Computed values

When LiCO2 in P2_1/c, monoclinic is calculated with GLLB-SC (remark: doubtful), the CBM effective mass is 3.45 m_0. Experiment gives IrSi (Pnma) at ambient pressure a volume of 13.99 Å³/atom (diffraction). When MnP-type IrSi in Pnma (at 7.5 GPa) is calculated with r2SCAN meta-GGA, the V/N is 14 Å³ per atom. When Al2B3N4P in Imm2, orthorhombic is calculated with GGA-PBE, the longest B–X distance (X = first-shell neighbor) is 1.899 Å. We ran GGA-PBE on TiSiO4 in F-43m and found that its CBM effective mass is 3.70 m_0. In experiments on InN (Fm-3m), the bulk modulus is 170 GPa (rocksalt). When B1 InN is calculated with SevenNet-l3i5 (machine-learned potential), the K_0 is 154 GPa. When CsI in Fm-3m (+3% biaxial strain in the (111) plane, other dimensions held) is calculated with PET-MAD-S 1.6+D3(BJ) (machine-learned potential), the strain-induced change in total energy is 5.876 meV atom⁻¹ and the average in-plane stress (tensile positive) is 0.519 GPa. We ran r2SCAN+rVV10 on AlGa2ScO6 in R3, rhombohedral (biaxially strained by -3% in the (0001) plane) and found that its calculated bandgap energy is 4.7 eV. When TiSrLiH6 in F-43m, cubic is calculated with DFT-LDA (remark: doubtful: it includes the strain energy of another functional's geometry), the enthalpy of formation is -0.4 eV atom⁻¹. When NiCoO3 in R-3, rhombohedral (biaxially strained by -1.5% in the (0001) plane) is calculated with GGA-PBEsol, the lattice strain Δd/d_0 of the (0001) planes is 1.611 %. When GaAl3O6 in R3 is calculated with GGA-PBEsol, the unit cell dimension a is 4.832 Å, the cell length c is 13.12 Å, the theoretical density is 4.631 g cm⁻³, the mean distance to the closest neighbouring atom is 1.873 Å, the minimum first-shell coordination distance d_min of Ga is 1.910 Å and the longest Ga–X distance (X = first-shell neighbor) is 2.094 Å. When a freestanding sheet of ZnGeBr6 is calculated with PET-OMAD-S (machine-learned potential), the lowest optical-branch frequency at the BZ center (negative for an imaginary mode) is 53.54 cm-1. When CoBa2Ge2O7 (P-421m) is measured, the saturation moment per atom is 0.2583 μB (in a saturating field, along c, 0.5 K, pulsed-field magnetization). We ran r2SCAN meta-GGA on CoBa2Ge2O7 in P-42_1m, tetragonal and found that its magnetic moment per atom is 0.0 μ_B/atom. We ran PW91 on AgAlTe2 in P-3m1 (+3% biaxial strain in the (0001) plane, other dimensions held) and found that its average Fermi velocity is 3.950 10⁵ m/s, its strain-induced change in total energy is 15.75 meV atom⁻¹ and its average in-plane stress (tensile positive) is 3.135 GPa. When Bi2FeAlO6 in C2/m is calculated with GGA-PBEsol, the unit cell dimension a is 5.473 Å, the cell length b is 5.307 Å, the cell length c is 7.599 Å, the theoretical density is 8.981 g cm⁻³, the mean distance to the closest neighbouring atom is 1.967 Å and the conventional unit cell angle β is 90.34 deg. In experiments on Mg0.5Zn0.5O (alloy), the band gap is 4.5 eV (film, metastable solid solution). We ran HSE06@PBE on ZnMgO2 in Pmn2_1, orthorhombic and found that its calculated bandgap energy is 3.4 eV. We ran MACE-MPA-0 (machine-learned potential) on Hg3Ag7HfCa in Pm, monoclinic and found that its VRH shear modulus G is 17.06 GPa and its aggregate Young's modulus Y (VRH) is 46.44 GPa.